HSE06@PBE gives a sheet of tungsten telluride (uniaxial Δa/a_0 = +3% at fixed transverse dimensions, with a the shortest lattice vector) a theoretical smallest direct gap of 1.441 eV.
GGA-PBE predicts that WMo3Te8 [Pmm2] (-2% biaxial strain parallel to (010)) has a theoretical smallest direct gap of 0.875 eV.
r²SCAN predicts that CdHgBr4 [P-4m2] (+2% biaxial strain in (001), no Poisson relaxation) has a theoretical smallest direct gap of 2.170 eV.
HSE gives TlBiSe2 [R-3m] (at 3 GPa) a theoretical smallest direct gap of 0.319 eV.
PBE0 predicts that phosphorus(III) bromide [P63] has a theoretical smallest direct gap of 4.764 eV.
HSE gives Pb2ZrGeO6 [Amm2] (-3.6% biaxial strain in (100), no Poisson relaxation) a theoretical smallest direct gap of 3.618 eV.
HSE predicts that SnSi4Ge5 [I-4m2] has a theoretical smallest direct gap of 0.850 eV.
GGA-PBE gives a sheet of molybdenum(IV) selenide (lattice parameters set to MoS2 values) a theoretical smallest direct gap of 1.875 eV.
r²SCAN predicts that ScGaO3 [Cm] has a theoretical smallest direct gap of 3.546 eV.
Measurements on unstrained Lu2Si2O7 (C2/m) find an optical gap of 7.15 eV (10 K, exciton peak in synchrotron VUV luminescence excitation). GGA-PBE predicts that β-lutetium disilicate (+3% biaxial strain in (001), no Poisson relaxation) has a theoretical smallest direct gap of 4.499 eV.
PBE0 gives Al2SeS [R3m] (+2.4% biaxial strain parallel to (0001)) a theoretical smallest direct gap of 3.401 eV.
r²SCAN+D4 predicts that Cs2Tl2Br3Cl3 [Fmm2] (-0.8% [010] uniaxial strain) has a theoretical smallest direct gap of 1.483 eV.
r²SCAN predicts that Ba2PbTiO6 [Pmm2] (ε = -3.6% along [100], all other strain components zero) has a theoretical smallest direct gap of 1.427 eV.
GGA-PBE predicts that Ba2CaMoO6 [I4/m] has a theoretical smallest direct gap of 2.225 eV.
GW (G₀W₀@PBE) gives Li6NBr3 [Fm-3m] a theoretical smallest direct gap of 3.730 eV.
In the lab, unstrained SnS1.25Se0.75 (alloy, P-3m1) shows an optical gap of 1.71 eV (300 K, piezoreflectance). PBEsol+D3(BJ) gives Sn4S5Se3 [P3m1] (+0.8% biaxial strain in the (0001) plane) a theoretical smallest direct gap of 0.877 eV.
GGA-PBEsol predicts that Sc2GaN3 [P-3m1] (+1.2% biaxial strain parallel to (0001)) has a theoretical smallest direct gap of 1.984 eV.
MS2 predicts that Cu2InAlO4 [C2/m] has a theoretical smallest direct gap of 1.150 eV.
GW (G₀W₀@PBE) gives BAlAs2 [P3m1] (remark: doubtful: the step to a band edge, which was taken from another method's bands, may not hold here) a theoretical smallest direct gap of 0.949 eV.
GGA-PBEsol gives Sr2ScNbO6 [Pmm2] a theoretical smallest direct gap of 1.503 eV.
PBE0@PBE predicts that MgCd2ZnTe4 [Cm] has a theoretical smallest direct gap of 2.430 eV.
HSE06@PBE predicts that Ga2AlB2N5 [Imm2] has a theoretical smallest direct gap of 4.183 eV.
PW91 predicts that PbGeSi4 [Imm2] (remark: doubtful: the gap is so narrow that the bands may be crossed or inverted) has a theoretical smallest direct gap of 0.071 eV.
GW (G₀W₀@PBE) gives Al3P2As [P3m1] (+0.5% [0001] uniaxial strain) a theoretical smallest direct gap of 3.141 eV.
rSCAN gives Pb4SnS4Se [R3m] a theoretical smallest direct gap of 0.479 eV.
revPBE+D3(BJ) predicts that KAg3Se2 [C2/m] (-1.5% biaxial strain in the (010) plane) (remark: doubtful: the gap is so narrow that the bands may be crossed or inverted) has a theoretical smallest direct gap of 0.174 eV.
As measured, MgZn2O3 (alloy, P63mc) has a band gap of 3.99 eV (film, optical transmission). HSE gives MgZn2O3 [P3m1] (ordered, space group P3m1, 33% unlike pairs) a theoretical smallest direct gap of 3.009 eV.
GGA-PBEsol predicts that KAlTe2 [I4/mcm] (+2% biaxial strain in the (001) plane, other dimensions held) has a theoretical smallest direct gap of 1.736 eV.
HSE06@PBE predicts that BaSrZr2O6 [Amm2] (+2.4% biaxial strain parallel to (100)) has a theoretical smallest direct gap of 5.584 eV.
GGA-PBEsol gives Ba2TiZrO6 [P4/mmm] (+2% [100] uniaxial strain) a theoretical smallest direct gap of 2.285 eV.
HSE06@PBE predicts that HfSSe [C2/m] (+3.6% shear strain between [010] and [100]) has a theoretical smallest direct gap of 1.166 eV.
HSE06+D3(BJ) predicts that cubic cesium lead tribromide has a theoretical smallest direct gap of 2.091 eV.